Calculated properties

monoclinic Ta3Si4C5Ge2 [Cm] was studied in DFT (PBEsol), where its V/N equals 12.3 Å^3/atom. Within PBE+U, SrCeO3 [P3m1] is found to have a V/N of 15.7 Å^3/atom. Within DFT-LDA, cubic FeNi2Te4 (iron nickel telluride) [Fd-3m] is found to have a V/N of 20.6 Å^3/atom. monoclinic Ti3VO8 (titanium vanadium oxide) [C2/m] (+1.5% [010] uniaxial strain) was studied in SevenNet-0 (machine-learned potential), where its V/N equals 10.6 Å^3/atom. hexagonal Zn2InAlO5 (zinc indium aluminum oxide) [P6_3/mmc] (+2% biaxial strain parallel to (0001)) was studied in MACE-MPA-0 (machine-learned potential), where its V/N equals 12.1 Å^3/atom. Within DFT (PBEsol), hexagonal ordered Ta0.5Nb0.5P [P-6] is found to have a V/N of 17.6 Å^3/atom. Within revPBE, tetragonal ordered Hf0.5Zr0.5O2 [P-4m2] (+3% biaxial strain parallel to (001)) is found to have a V/N of 12.3 Å^3/atom. rhombohedral ordered Ga0.4Al0.6P0.8As0.2 [R3m] was studied in DFT-LDA, where its V/N equals 20.6 Å^3/atom. Within PET-OMat-S (machine-learned potential), InGaAsSb [R3m] (at 2 GPa) is found to have a V/N of 28.7 Å^3/atom. Within SevenNet-0 (machine-learned potential), tetragonal Ba2ZrRuO6 (barium zirconium ruthenium oxide) [P4/mmm] is found to have a V/N of 14.5 Å^3/atom. Within PBE+D3(BJ), rhombohedral ordered W0.5Mo0.5S2 [R3m] (+1.5% [1-100] uniaxial strain) is found to have a V/N of 17.4 Å^3/atom. Within r2SCAN meta-GGA, NbRuCo [Imma] is found to have a V/N of 13.9 Å^3/atom. monoclinic ordered Ge0.25Si0.75O2 [C2] (-1% biaxial strain parallel to (001)) was studied in SevenNet-l3i5 (machine-learned potential), where its V/N equals 15.1 Å^3/atom. ZnSiN2 [P3m1] (+1.5% biaxial strain in the (0001) plane) was studied in vdW-DF-cx, where its V/N equals 10.9 Å^3/atom. Within GFN1-xTB (tight binding), 2H-tungsten(IV) selenide [P6_3/mmc] (-2.4% biaxial strain parallel to (0001)) is found to have a V/N of 18.1 Å^3/atom. Experimentally, unstrained WSe2 (P63/mmc) has a volume of 20.26 Å³/atom (diffraction). rhombohedral LiCrSSe [R3m] was studied in DFT (PBE), where its V/N equals 17.3 Å^3/atom.